DFT results

Task: estimate the DFT-PBEsol result for monoclinic Ba2V3O9 (#4) (uniaxially strained by +2.25% along [001], zero transverse strain).
Answer: max. atomic spin moment m_s 0.716 μ_B, elastic strain energy 2.745 meV/atom and uniaxial stress (tension positive) 2.676 GPa

Q: What does DFT-PBEsol give for cubic Ba2IrZnO6 (#225) ((001) biaxial strain, ε_∥ = +2%, ε_⊥ = 0) (remark: not the ground state)?
A: The max. atomic spin moment m_s is 1.138 μ_B, the elastic strain energy is 9.073 meV/atom and the direction-averaged in-plane stress σ_ip (positive for tension) is 5.330 GPa.

Task: estimate the HSE03 result for trigonal BaIrSiO6 (#149) (uniaxially strained by +2% along [11-20], zero transverse strain).
Answer: max. atomic spin moment m_s 1.350 μ_B, elastic strain energy 4.148 meV/atom and uniaxial stress (tension positive) 4.790 GPa

Task: estimate the HSE03 result for triclinic copper(II) selenite (CuSeO3) (#2) (external pressure of 6 GPa) (remark: not the ground state).
Answer: max. atomic spin moment m_s 0.752 μ_B
In the lab, CuSeO3 (monoclinic, P21/c) at ambient pressure shows an ordered moment of 0.46 μB (for Cu, 1.5 K, neutron diffraction).

Task: estimate the DFT (r2SCAN) result for FeC2N2S2 (C2/m) (+1.5% uniaxial strain along [100]) (remark: not the ground state).
Answer: max. atomic spin moment m_s 3.402 μ_B
When unstrained FeC2N2S2 (C2/m) is measured, the ordered moment is 4.95 μB (for Fe, 10 K, neutron powder diffraction).

Task: estimate the SCAN+rVV10 result for monoclinic MnGe2I6 (#12) (cell parameters taken from MgGe2I6).
Answer: max. atomic spin moment m_s 4.471 μ_B

Q: What does DFT-PBEsol give for trigonal NaFeO6Cl (#149)?
A: The max. atomic spin moment m_s is 1.567 μ_B.

Q: What does hybrid DFT (HSE06) give for triclinic CuGeF6 (#2) (biaxial ε_∥ = -1%, (001) plane)?
A: The max. atomic spin moment m_s is 0.869 μ_B.

Task: estimate the hybrid DFT (HSE06) result for Cs2MoF5 (P4/mmm) (+1.5% biaxial strain in the (001) plane) (remark: not the ground state).
Answer: max. atomic spin moment m_s 1.969 μ_B, elastic strain energy 1.124 meV/atom and direction-averaged in-plane stress σ_ip (positive for tension) 0.481 GPa

Task: estimate the HSE12s result for rhombohedral VGaF6 (#148) (biaxial ε_∥ = +0.75%, (0001) plane).
Answer: max. atomic spin moment m_s 1.678 μ_B, elastic strain energy 0.166 meV/atom and direction-averaged in-plane stress σ_ip (positive for tension) 0.285 GPa

Task: estimate the r2SCAN+D3(BJ) result for monoclinic MgCdVO4 (#8).
Answer: max. atomic spin moment m_s 0.847 μ_B

Task: estimate the HSE12s result for Mn3HgTe4 (P1) (+1.5% uniaxial strain along [010]).
Answer: max. atomic spin moment m_s 4.723 μ_B, elastic strain energy 1.169 meV/atom and uniaxial stress (tension positive) 0.740 GPa

Task: estimate the hybrid DFT (HSE06) result for cubic Sr2TiRuO6 (#225).
Answer: max. atomic spin moment m_s 1.301 μ_B

Task: estimate the SCAN result for cubic Sr2FeTaO6 (#225) (remark: not the ground state).
Answer: max. atomic spin moment m_s 4.156 μ_B

Q: What does TASK give for tetragonal Tl2MnSnSe4 (#121)?
A: The max. atomic spin moment m_s is 4.522 μ_B.

Q: What does B3LYP give for hexagonal nickel carbodiimide (NiCN2) (#187)?
A: The max. atomic spin moment m_s is 1.536 μ_B.